Calculated properties

Q: What does HSE06+D3 give for brucite Mg(OH)2 (space group P-3m1)?
A: The formation energy is -1.85 eV/atom.
In the lab, it shows a formation enthalpy of -925 kJ/mol (298 K).

Task: estimate the r2SCAN+D4 result for ThNBr (space group P4/nmm).
Answer: cell volume per atom 21.5 Å³ per atom

Task: estimate the DFT-HSE06 result for the potassium platinum arsenide KPtAs (space group P2_13).
Answer: theoretical bandgap 0.00 eV

Q: What does r2SCAN+rVV10 give for the silver indium tantalum telluride Ag2InTaTe4 (space group I-42m)?
A: The cell volume per atom is 33.9 Å³ per atom.

Q: What does r2SCAN+rVV10 give for the lithium strontium copper hydride LiSr2CuH6 (space group I4/m) (spin polarization neglected)?
A: The theoretical Eg (direct) is 0.75 eV.

Q: What does DFT-HSE06 give for CaMg(PO4)F (space group C2/c)?
A: The theoretical bandgap is 7.69 eV.

Task: estimate the DFT-r2SCAN result for RuZn3 intermetallic (space group I4/mmm).
Answer: cell volume per atom 13.5 Å³ per atom
When it is measured, the volume is 13.80 Å³/atom (293 K, diffraction).

Q: What does DFT-r2SCAN give for Ti5B4N3 (space group P-3m1)?
A: The formation energy is -1.50 eV/atom.

Task: estimate the DFT-r2SCAN result for MgNi2Sb (space group Fm-3m).
Answer: lowest plasma energy ħω_p over all polarisations 5.72 eV, solar-weighted absorptance of a planar surface 44 %, −ε1/ε2 at 633 nm 0.00, 633 nm reflectivity 55 %, T_vis (daylight, 10 nm thick film) 18 % and difference in reflectivity between polarization directions at a wavelength of 633 nm 0 points

Q: What does DFT-HSE06 give for trirutile MgTa2O6 (remark: without LO-TO splitting)?
A: The highest phonon wavenumber at q = 0 (without LO–TO splitting) is 903 1/cm.

Task: estimate the r2SCAN+rVV10, averaged at 300 K result for CsI2Br (space group Pnma).
Answer: average hole effective mass 4.78 m_0

Q: What does r2SCAN+rVV10 give for RbAsH2 (space group Amm2)?
A: The net magnetic moment μ is 0.00 Bohr magnetons per atom.